Simulation summary

compound & symmetry & system & method & remark & result & experimental value \\
\hline
spherocobaltite (cobalt carbonate) & - & - & r²SCAN+rVV10 & - & lattice constant a 4.644 Å; lattice constant c 14.675 Å & a = 4.658, c = 14.958 Å (calcite type (cobalticalcite), 299 K, X-ray diffraction) \\
lithium copper vanadate (LiCuVO4) & Imma & - & BLYP & it relaxed far from the starting structure & lattice constant a 5.559 Å; lattice constant b 5.609 Å; lattice constant c 11.439 Å & a = 5.662, b = 5.809, c = 8.758 Å (diffraction, on the paper's own axes) \\
zinc-blende copper(I) chloride & F-43m & on the r2SCAN structure & HSE06 & - & theoretical band gap 2.41 eV & band gap 3.4 eV \\
AlB2-type ScB2 & P6/mmm & - & HSE06+D3 & - & bulk modulus 213 GPa & bulk modulus 196 GPa (powder, high-pressure X-ray diffraction) \\
scheelite-type BaMoO4 & I41/a & - & LDA & without LO-TO splitting & highest zone-center phonon frequency 905 cm-1 & highest zone-centre phonon 892 cm⁻¹ (spontaneous Raman) \\
corundum-type titanium(III) oxide & - & - & HSEsol & - & spin moment of Ti 0.52 μB & - \\
Sr2Bi2O5 & Pnma & on the r2SCAN structure & HSE06 with spin-orbit coupling & - & theoretical least direct gap 3.23 eV & - \\
Zn2PN3 & Cmc21 & - & PBEsol & - & lattice constant a 9.295 Å; lattice constant b 5.429 Å; lattice constant c 4.938 Å & a = 9.418, b = 5.44, c = 4.948 Å (powder X-ray diffraction, on the paper's own axes) \\
CdI2-type TiCl2 & P-3m1 & - & HSEsol & - & theoretical band gap 2.30 eV & - \\
osmium (Os) & P63/mmc & - & optB88-vdW & - & bulk modulus 394 GPa & bulk modulus 418 GPa (hcp) \\
wurtzite-stannite Cu2MgSiS4 & - & on the r2SCAN structure & r²SCANh & - & theoretical band gap 2.95 eV & band gap 3.2 eV (orthorhombic) \\
thallium tetrathiophosphate (Tl3PS4) & Pnma & - & HSE06+D3 & - & theoretical band gap 2.54 eV & band gap 2.0 eV (from S K emission and absorption edges, error 0.2 eV, X-ray emission and absorption) \\
rock-salt LaSb & Fm-3m & - & PBE0 & - & volume 34.9 Å³/atom & volume 33.93 Å³/atom (diffraction) \\
Pb2MnO4 & P-421c & - & MS2 & - & spin moment of Mn 2.32 μB & - \\
bismuth telluroiodide (BiTeI) & P3m1 & - & revPBE & it relaxed far from the starting structure & volume 56.4 Å³/atom & - \\
Tl4Nb2S11 & P-1 & - & r²SCAN+D3 & - & lattice constant a 7.739 Å; lattice constant b 8.885 Å; lattice constant c 13.240 Å; cell angle α 72.79 degrees; cell angle β 88.88 degrees; cell angle γ 85.90 degrees & - \\